DFT results

Compound & Symmetry & Case & Functional & Result & observed \\
\hline
NbP (niobium phosphide) & I4_1md, No. 109 & - & DFT-PBEsol & lattice parameter a 3.319 Å; c 11.28 Å; density 6.623 g/cc; nearest-neighbor distance averaged over all atoms 2.517 Å; average distance d_avg from P to the 6 nearest atoms 2.521 Å & a = 3.33, c = 11.38 Å (NbAs type), density 6.5 g/cm³ (tetragonal, 298 K) \\
In3Ga2AlN6 (indium gallium aluminum nitride) & Cm, No. 8 & - & DFT-PBE & lattice parameter a 12.42 Å; b-axis length 3.366 Å; c 8.069 Å & - \\
huanzalaite (MgWO4) & - & - & DFT-PBEsol & lattice parameter a 4.689 Å; b-axis length 5.682 Å; c 4.933 Å; density 6.877 g/cc; nearest-neighbor distance averaged over all atoms 1.882 Å; β angle of the conventional unit cell 90.58 ° & a = 4.688 Å (single crystal, 293 K, single-crystal X-ray diffraction, on the paper's own axes), density 6.89 g/cm³ \\
HfTi3O8 (hafnium titanium oxide) & Pm, No. 6 & - & DFT-PBEsol & lattice parameter a 6.034 Å; b-axis length 3.790 Å; c 9.143 Å & - \\
ZrTiSi2 (zirconium titanium silicide) & Pmc2_1, No. 26 & - & DFT-PBEsol & lattice parameter a 3.701 Å; b-axis length 5.139 Å; c 6.739 Å & - \\
ZrHfO4 (zirconium hafnium oxide) & I-4m2, No. 119 & - & DFT-PBE & lattice parameter a 4.025 Å; c 10.69 Å & - \\
TiVSi4 (titanium vanadium silicide) & F222, No. 22 & - & DFT-r2SCAN & lattice parameter a 4.664 Å; b-axis length 8.085 Å; c 8.413 Å; density 4.421 g/cc; nearest-neighbor distance averaged over all atoms 2.486 Å; average distance d_avg from V to the 10 nearest atoms 2.621 Å & - \\
BaPd2PAs & Cm & - & DFT-PBEsol & lattice parameter a 6.033 Å; b-axis length 6.051 Å; c 5.685 Å; density 7.298 g/cc; nearest-neighbor distance averaged over all atoms 2.627 Å; average distance d_avg from As to the 5 nearest atoms 2.573 Å & - \\
TiV2MoO10 (titanium vanadium molybdenum oxide) & P4, No. 75 & - & DFT-PBE & lattice parameter a 6.698 Å & - \\
Ni2GaAs (nickel gallium arsenide) & Pmn2_1, No. 31 & - & DFT-PBE & lattice parameter a 3.473 Å; b-axis length 5.450 Å; c 5.846 Å; density 7.864 g/cc; nearest-neighbor distance averaged over all atoms 2.368 Å; shortest interatomic contact 2.332 Å & - \\
I1 Li1 O1 Pb1 & C2/m, No. 12 & - & DFT-PBE & lattice parameter a 14.44 Å; b-axis length 4.093 Å; c 8.606 Å; density 5.639 g/cc; nearest-neighbor distance averaged over all atoms 2.178 Å; β angle of the conventional unit cell 124.2 ° & - \\
CsAgBr2 (cesium silver bromide) & P2_1/m, No. 11 & tellurium-on-bromine substitution (4-fold site), 1-in-16 replacement & DFT-PBEsol & lattice parameter a 4.637 Å; b-axis length 5.733 Å; c 10.15 Å; mean distance between the dopant and its 4 nearest neighbours 2.746 Å; change in cell volume per atom 0.950 % & - \\
Cd3 S3 Se1 Zn1 & Ima2, No. 46 & - & DFT-PBEsol & lattice parameter a 8.142 Å; b-axis length 8.176 Å; c 11.54 Å & - \\
Y-Pt-Cu compound YPtCu4 & F-43m, No. 216 & silver-on-copper substitution, 1-in-16 replacement & DFT (LDA) & lattice parameter a 6.929 Å; mean distance between the dopant and its 6 nearest neighbours 2.517 Å; change in cell volume per atom 1.885 % & - \\
SnGe2 (tin germanide) & Imm2, No. 44 & - & DFT-PBE & lattice parameter a 4.283 Å; b-axis length 12.85 Å; c 6.065 Å; density 5.253 g/cc; nearest-neighbor distance averaged over all atoms 2.565 Å; shortest distance between non-H atoms 2.502 Å & - \\
CsCl-type CoAl & - & nickel-on-cobalt substitution, Ni doping level: 6.25% & DFT-PBEsol & lattice parameter a 2.826 Å; mean distance between the dopant and its 8 nearest neighbours 2.461 Å; change in cell volume per atom 0.351 % & - \\